DFT results

Y2ScAlO6 (P-6m2), (11-20) surface, 3.5 Å film / PBEsol / VBM depth below vacuum: 5.92 eV
ordered Al0.75Ga0.25P (P-43m), germanium on the gallium site (Ge_Ga), 1 of 4 replaced / PBE+D3 (remark: doubtful: the moment doesn't fit the electron count, so bands are partly filled on this k-mesh) / calculated largest Eg near the Fermi energy: 1.165 eV / calculated energy separation between the highest filled and lowest empty states: 0.000 eV
In2Ga3AlSb2As4 (Cm) / MACE-MPA-0+D3(BJ) (machine-learned potential) / mean atomic volume: 26.6 A^3/atom
Al4BSb2As3 (Imm2) / LDA (remark: doubtful: it includes the strain energy of another functional's geometry) / formation energy from the elements: -0.12 eV/atom
ordered In0.8Ga0.2As (R3m), selenium on the arsenic site (Se_As) (site 3 of 5), 1 of 20 replaced / PBEsol (remark: doubtful) / energy of substitution: -0.09 eV
calcite-type gallium borate, tin on the gallium site (Sn_Ga), 1 of 8 replaced / PBEsol / calculated largest Eg near the Fermi energy: 2.816 eV / calculated energy separation between the highest filled and lowest empty states: 0.000 eV
titanium orthosilicate (F-43m), aluminum on the silicon site (Al_Si), 1 of 4 replaced / PBEsol / calculated largest Eg near the Fermi energy: 4.148 eV / calculated energy separation between the highest filled and lowest empty states: 0.000 eV
Ge2CrWTe6, atomically thin sheet / revPBE (remark: doubtful) / workfunction: 4.57 eV
CoCu2(111) surface (Fm-3m), 6.4 Å thin film / PBE (remark: doubtful: the cells may differ in a second way, such as a distortion that only some of them made, so their differences needn't come from the stated change) / density of states N(E) averaged over approximately EF ± 0.2 eV: 1.474 states/eV per atom / electron spin polarization in an energy window around EF: -74.94 % / maximum site-projected spin moment: 1.812 μ_B
Cd2SeTe (P3m1), (11-20) surface, 9.1 Å film / PBE / mean nearest-neighbour distance: 2.676 Å / film thickness measured between the outermost atomic centers: 7.528 Å / shortest interatomic distance d_min: 2.600 Å
Li2TaSbO6 (R-3) / PBE / formation energy from the elements: -2.19 eV/atom
rock-salt zirconium nitride (Fm-3m) / r2SCAN / a: 4.588 Å; vs experiment: a = 4.577 Å (fcc)
zinc metastannate (C2/m) / SevenNet-l3i5+D3(BJ) (machine-learned potential) / mean atomic volume: 12.5 A^3/atom
trigonal dititanium carbide (R-3m) / PBE / a: 3.084 Å / length of lattice vector c: 14.47 Å / theoretical density: 4.501 g cm⁻³ / mean nearest-neighbour distance: 2.114 Å / shortest interatomic distance d_min: 2.114 Å
Cd3F2Br4 (I4/mmm) / LDA (remark: doubtful) / reciprocal of the direction-averaged inverse hole effective mass: 1.257 m0
vacancy-ordered double perovskite Cs2PtBr6 (Fm-3m), (110) surface, 7.5 Å film / PBE0@PBE / calculated Eg: 3.47 eV; vs experiment: bulk Cs2PtBr6 (Fm-3m): optical gap 1.88 eV (powder)
aluminum phosphate (I-4), germanium on the aluminum site (Ge_Al), 1 of 5 replaced / PET-OMat-S (machine-learned potential) / energy of substitution: 5.96 eV
SrZn2N2(11-20) surface (P-3m1), 3.6 Å thin film / r2SCAN / electron affinity: 2.46 eV
stishovite (silica) (P42/mnm), (100) surface plane, 8.5 Å thin film / SevenNet-0 (machine-learned potential) / γ_surf: 1.07 J m⁻²; vs experiment: SiO2 (amorphous): mean surface energy 0.259 J/m² (296 K, heat of solution)
GeSi2(100) surface (C2/m), 17.7 Å slab, dangling bonds saturated with H / HSE06@PBE / VBM depth below vacuum: 4.85 eV
GePbN2O (Cm) / PBEsol / me*: 0.24 m0
BiScSeTe2, sheet / PBE / VBM depth below vacuum: 5.32 eV
ordered Ga0.75Al0.25P0.75As0.25(11-20) surface (R3m), 7.8 Å thin film / SCAN / VBM depth below vacuum: 5.58 eV
YScAl2N4 (Pmm2) / PBE / me*: 0.37 m0
FeCo2Ni3(100) surface (C2/m), 8.0 Å thin film / MEAM (force field) / γ_surf: 1.76 J m⁻²
FeB-type titanium monosilicide(001) surface (Pnma), 19.9 Å thin film / LDA / workfunction: 4.29 eV
PbMgSeTe (R3m), neutral selenium monovacancy (V_Se), 28-atom supercell, referenced to the pure elements / r2SCAN+rVV10 (remark: doubtful: it includes the strain energy of another functional's geometry) / defect formation energy: 3.06 eV
boron nitride, silicon on the boron site (Si_B) in a sheet, doped with 25% silicon / HSEsol / calculated largest Eg near the Fermi energy: 1.952 eV / calculated energy separation between the highest filled and lowest empty states: 1.952 eV / total spin magnetic moment of the cell: 1 μ_B / maximum site-projected spin moment: 0.255 μ_B
HfTi2N3(010) surface (C2/c), 13.8 Å thin film / PBE / density of states N(E) averaged over approximately EF ± 0.2 eV: 0.432 states/eV per atom
RuPd4AlI2 (I4/mmm), sheet, 2 layers / LDA / calculated Eg: 0.00 eV
SrCu2As2 (I4/mmm) / RPBE / density of states N(E) averaged over approximately EF ± 0.2 eV: 0.358 states/eV per atom
HfPtSi(010) surface (Pnma), 7.7 Å thin film / PBE / workfunction: 4.58 eV